Simulation summary

According to DFT (r2SCAN), orthorhombic Al₉Ag₄Sc₁₁ in Cmmm has a density of states at the Fermi energy of 0.55 per eV per atom. According to r2SCAN+rVV10, monoclinic Ra₄SbBr₄ in C2/m has an average volume per atom of 46.2 A^3/atom. According to r2SCAN+rVV10, SrCaMgCl6 in P-31c has an energy separation ΔE to the next valence band of 0.00 eV. At the hybrid DFT (HSE06) level, AgFeO2 in C2/c shows a calculated bandgap energy of 2.16 eV. Measurements on AgFeO2 (3-layer polytype, R-3m) find an optical gap of 1.82 eV (powder, diffuse reflectance). According to DFT (r2SCAN), tetragonal ZnRhLaGe₂ in I-4m2 has an interband part of Im ε(ω) at a photon energy of 3 eV of 9.8 and an interband part of Im ε(ω) at a photon energy of 5 eV of 12. According to r2SCAN+U, monoclinic Li₂MnSiO₇C in P2₁/m has a distance to the convex hull of 73 meV atom⁻¹ and a calculated density of 2.88 g/cm^3. At the r2SCAN+U level, tetragonal GaMnMgO₄ in P4₁22 shows a mean Bader atomic volume of magnesium of 5.3 Å3, a mean Bader atomic volume of manganese of 7.8 Å3, a mean Bader atomic volume of gallium of 7.0 Å3 and a mean Bader atomic volume of oxygen of 13.6 Å3. According to r2SCAN+U, CsNiPdF6 in C2 has a F 2p electron count per atom (filled states) of 5.6 and an occupied F 2p band center relative to the valence band maximum of -3.87 eV.